Computed values

Compound & Space group & Case & Method & Remark & Result & experiment \\
\hline
orthorhombic NbTa$_2$TiO$_8$ & #71 & uniaxial [100] strain of +3% & r2SCAN meta-GGA & - & cell parameter a 6.092 angstrom; cell length b 6.733 angstrom; c lattice constant 6.792 angstrom; calculated density 7.519 g/cc; mean distance to the closest neighbouring atom 2.017 angstrom; minimum first-shell distance around Nb 2.040 angstrom & - \\
monoclinic MoW$_3$S$_4$Se$_4$ & #8 & - & GFN1-xTB (tight binding) & - & atomic volume 18.0 Å³ per atom & - \\
Mo2Pt3Pd & Pmm2 & +2% biaxial strain in the (001) plane & EAM (force field) & - & ΔE vs. the undeformed cell 9.159 meV per atom; average in-plane stress (σ$_{xx}$ + σ$_{yy}$)/2 (tensile > 0) 4.554 GPa & - \\
Ga3P2As & Cc & -3% biaxial strain in the (001) plane & DFT (PBEsol) & doubtful & CBM effective mass 0.35 mₑ & - \\
hexagonal VNbCrN$_3$ & #189 & - & revPBE & - & density of states within about 0.4 eV of the Fermi energy 0.348 states/eV per atom; spin polarization near E$_F$ 30.03 %; highest spin moment of any atom 1.256 μB & - \\
trigonal Pb$_3$Ge$_5$ & #156 & - & PET-OMat-S (machine-learned potential) & - & G$_{VRH}$ 18.68 GPa; Hill Young's modulus E$_H$ 48.49 GPa; C$_{11}$ 66.36 GPa; C$_{12}$ 29.36 GPa; C$_{13}$ 22.67 GPa; C$_{33}$ 78.09 GPa & - \\
rutile nickel(II) fluoride & #136 & under biaxial strain of +2% in the (001) plane & DFT-LDA & doubtful & atomic volume 10.2 Å³ per atom & unstrained NiF2 (P42/mnm): volume 11.12 Å³/atom (diffraction) \\
BaS2 & C2/c & - & DFT (PBE) & - & cell parameter a 9.312 angstrom; cell length b 4.808 angstrom; c lattice constant 9.092 angstrom; calculated density 3.722 g/cc; mean distance to the closest neighbouring atom 2.476 angstrom; ∠(a, c) of the conventional cell 118.0 degrees & a = 9.299, b = 4.736, c = 8.993 Å (diffraction, on the paper's own axes), density 3.84 g/cm³ (YbS2 type, single crystal, X-ray density, X-ray diffraction) \\
smithsonite (zinc carbonate) & #167 & at p = 15 GPa & DFT (PBEsol) & - & harmonic mean of the directional hole effective masses 1.579 mₑ & - \\
KYS2 & R-3m & - & HSE06@PBE & - & theoretical bandgap 3.45 eV & KYS2 (R-3m): band gap 4.01 eV (doped, band edge in photoluminescence excitation) \\
rhombohedral ZnCa$_3$O$_4$ & #166 & - & MACE-MPA-0 (machine-learned potential) & without LO-TO splitting & maximum zone-center phonon frequency (no LO-TO splitting) 536 cm-1 & - \\
RuCu2Al6 & I4/mmm & at 3 GPa & PET-MAD-S 1.6 (machine-learned potential) & - & atomic volume 15.8 Å³ per atom & - \\
In2GaAlSe6 & P-6m2 & - & DFT (PBEsol) & - & atomic volume 24.3 Å³ per atom & - \\
alpha-copper indium diselenide & - & - & DFT-LDA & - & atomic volume 23.6 Å³ per atom & volume 24.30 Å³/atom (293 K, diffraction) \\
TiSi2 & Fm-3m & - & DFT (PBE) & - & density of states within about 0.2 eV of the Fermi energy 1.060 states/eV per atom; average Fermi velocity 3.633 10⁵ m/s; spin polarization near E$_F$ 19.39 %; highest spin moment of any atom 0.239 μB & - \\
monoclinic In$_3$P$_2$As & #8 & ordered, space group Cm, 44% unlike pairs & PET-OMAD-S (machine-learned potential) & - & atomic volume 26.3 Å³ per atom & - \\
monoclinic ordered Sn$_{0.5}$Si$_{0.5}$S$_2$ & #3 & - & TPSS & doubtful: it includes the strain energy of another functional's geometry & E$_{form}$ -0.43 eV atom⁻¹ & - \\
monoclinic InSc$_2$Y$_3$N$_6$ & #10 & ε = +1.5% along [100], all other strain components zero & HSEsol & - & theoretical smallest direct gap 1.552 eV & - \\
monoclinic Ti$_6$ZrN$_7$ & #12 & under biaxial strain of +1.6% in the (001) plane & optB88-vdW & - & density of states within about 0.4 eV of the Fermi energy 0.436 states/eV per atom & - \\
rhombohedral ordered Sc$_{0.5}$In$_{0.5}$N & #166 & uniaxial [0001] strain of +3% & optB88-vdW & - & harmonic mean of the directional hole effective masses 0.444 mₑ & - \\
tetragonal TaPb$_2$LuO$_6$ & #123 & - & CHGNet 0.3.0 (machine-learned potential) & - & lowest zone-center optical phonon frequency (negative if imaginary) -201.0 cm-1 & - \\
rhombohedral sodium tantalum oxide (NaTaO$_3$) & #148 & - & DFT (PBEsol) & - & CBM effective mass 1.91 mₑ & - \\
chalcopyrite magnesium silicon nitride & - & at p = 2.5 GPa & LAK & - & atomic volume 10.5 Å³ per atom & - \\
tetragonal YOBiS$_2$ & #129 & - & PBE+D3(BJ) & doubtful: the k-points may have missed a band edge, or a crossing of bands & theoretical smallest direct gap 0.839 eV & - \\